Calculated properties

1. TaMo2CN2 in Cm: PET-OMat-S (machine-learned potential) volume per atom 10.5 Å^3/atom
2. TaMoCo4 in F-43m, cubic: MACE-MPA-0 (machine-learned potential) bulk modulus K 218 GPa
3. α-Si3N4 in P31c, trigonal, -1% equibiaxial strain in (11-20): GFN1-xTB (tight binding) ΔE vs. the undeformed cell 2.430 meV/atom, average in-plane stress (σ_xx + σ_yy)/2 (tensile > 0) -3.470 GPa
4. La2NP in R-3m, rhombohedral: PW91 (remark: doubtful) density of states within about 0.2 eV of the Fermi energy 0.122 states/eV per atom
5. ordered SnS1.5Te0.5 in Ima2, orthorhombic: PBE formation enthalpy -0.28 eV atom⁻¹
6. Ba2SnTiO6 in Fm-3m, cubic, +1% equibiaxial strain in (001): PET-OMAD-S (machine-learned potential) volume per atom 13.5 Å^3/atom
7. BaSrMn2O6 in P-6m2, -2.4% uniaxial strain along [1-100]: LDA+U (remark: not the ground state) calculated band gap 1.56 eV
8. AuCu2I3 in P3m1, trigonal, +1.2% uniaxial strain parallel to [11-20]: PBE+D4 effective mass of electrons 0.10 m_0
9. normal spinel Mg2TiO4 in Fd-3m, cubic: PBEsol (remark: without LO-TO splitting) top zone-centre optical mode 766 1/cm [experimental value: Mg2TiO4 (alloy, Fd-3m): highest zone-centre phonon = 728 cm⁻¹ (Raman spectroscopy)]
10. InSbSeTe2 in R3m, rhombohedral, lattice fixed to that of BiSbSeTe2: LDA (remark: doubtful: the gap is so narrow that the bands may be crossed or inverted) calculated band gap 0.10 eV
11. Ge2SiN4 in Pm, monoclinic, +2% uniaxial strain parallel to [010]: HSE06@PBE calculated smallest direct gap 4.647 eV
12. ordered W0.5Mo0.5N in Cm, monoclinic: r²SCAN density of states within about 0.4 eV of the Fermi energy 0.374 states/eV per atom
13. MnNi3 in Pm-3m, cubic, (110)-plane biaxial strain: +1.6%, cell clamped out of plane: MEAM (force field) ΔE vs. the undeformed cell 6.935 meV/atom, average in-plane stress (σ_xx + σ_yy)/2 (tensile > 0) 5.905 GPa
14. ordered Hf0.25Ti0.75Si in Pm, monoclinic: PBEsol unit-cell edge length a 5.041 angstrom, cell length b 3.658 angstrom, c 6.575 angstrom, D_calc 5.951 g/cm3, nearest-neighbor distance averaged over all atoms 2.496 angstrom, β angle of the conventional unit cell 90.54 degrees
15. CuSn5O6, atomically thin sheet: PBEsol (remark: doubtful) work function Φ 4.87 eV
16. MgNi5O8 in F-43m, cubic: PBE+U formation enthalpy -1.30 eV atom⁻¹